With r²SCAN, we obtain for TiHf3C3N (Pm-3m) a volume of 12 Å³ per atom.
With HSE, we obtain for demicheleite-(Cl) (BiSCl) a theoretical band gap of 2.6 eV. When it is measured, the band gap is 1.9 eV (powder).
With HSE, we obtain for CaB2C2 (Pbcn) a theoretical band gap of 0.8 eV.
Calculations on Pd3W4Se4S10 (C2) with optB86b-vdW yield a net moment of 0.0 μB per atom.
Calculations on YAgTe2 (P-421m) with HSE yield a theoretical band gap of 1.5 eV.
With r²SCAN, we obtain for ordered Rb0.25Na0.75MgF3 (Im-3) an energy of formation of -3.5 eV per atom.
Calculations on Al5Os8VB4 (P4/mmm) with r²SCAN yield an energy of formation of -0.4 eV per atom.
With r²SCAN, we obtain for Cd3TeO6 (P21/c) a theoretical band gap of 1.4 eV.
With r²SCAN+rVV10, we obtain for SnBi (Fm-3m) a net moment of 0.0 μB per atom.
Calculations on CaHgGe (P-62m) with PET-OMAD yield a rise of pressure for each kelvin at fixed volume and 300 K by a learned potential of 3.33 MPa/K.
Calculations on ordered Rb0.25K0.25Na0.5Br (R-3m) (start: r²SCAN) with G0W0 from r²SCAN yield a least direct gap by G0W0 from r2SCAN of 7.22 eV and an excess of the least direct gap over the band gap by G0W0 from r2SCAN of 0.00 eV.
With r²SCAN, we obtain for Rh2ThGe2 (P4/nmm) an energy of formation of -0.9 eV per atom.
Calculations on InBiTe2 (R-3m) with r²SCAN+rVV10 yield a density of 7.33 g/cm³, an energy above competing phases of 44 meV/atom, a cohesive energy of 2.84 eV/atom and a states at Fermi level of 0.03 per eV per atom.
With r²SCAN, we obtain for Cs3TlTe2O6 (P3) a volume of 25 Å³ per atom.
Calculations on AlAgCl5 (I-4) with r²SCAN+rVV10 yield a least plasma energy over polarisations of 0.17 eV, a share of sunlight that a flat surface absorbs of 73 %, a plasmonic quality −ε1/ε2 at 633 nm of 0.00, a reflectance at 633 nm of 30 % and a contrast of the reflectance between polarisations at 633 nm of 61 points.
Calculations on Li5AuN2 (P6/mmm) with r²SCAN yield a net moment of 0.0 μB per atom.
With r²SCAN+rVV10, we obtain for SnBa (Pm-3m) a density of 5.70 g/cm³, an energy above competing phases of 217 meV/atom, a cohesive energy of 3.50 eV/atom and a states at Fermi level of 0.61 per eV per atom.
With r²SCAN, we obtain for CsZnSb2 (P21/c) a net moment of 0.0 μB per atom.
With r²SCAN+rVV10, we obtain for Ba2Ca2P2O (I4/mmm) a volume of 25 Å³ per atom.
Calculations on TlLiO2 (I41/amd) with r²SCAN yield a density of 8.46 g/cm³ and a cohesive energy of 3.57 eV/atom.
Calculations on GaNaCs2F6 (Fm-3m) with r²SCAN yield a volume of 16 Å³ per atom.
Calculations on IrLiS2 (R-3m) with HSE yield a theoretical band gap of 2.1 eV.
Calculations on NbPd3In2 (P4/mmm) with r²SCAN yield a net moment of 0.0 μB per atom.
With r²SCAN, we obtain for SrPbC2O6 (R3m) a density of 5.30 g/cm³, an energy above competing phases of 26 meV/atom and a cohesive energy of 5.64 eV/atom.